Computed values

| Crystal | Space group | Functional | V(300 K) from an ML potential including phonons [Å³/atom] | experimental value |
|---|---|---|---|---|
| tetragonal CeLa₂N₁₂W₃Zr₂ | I4₁/acd | a learned potential, at 300 K with vibrations, on a structure that the potential relaxed and DFT didn't | 14.19 | - |
| rhombohedral Cu₄Hg₂Zn | R3̄ | a learned potential, at 300 K with vibrations, on a structure that the potential relaxed and DFT didn't | 14.86 | - |
| grossite monocalcium dialuminate | - | a learned potential, at 300 K with vibrations, on a structure that the potential relaxed and DFT didn't | 12.42 | volume = 12.42 Å³/atom (295 K, diffraction) |
| cubic P₆SiY₈ | Fm3̄m | a learned potential, at 300 K with vibrations, on a structure that the potential relaxed and DFT didn't | 24.15 | - |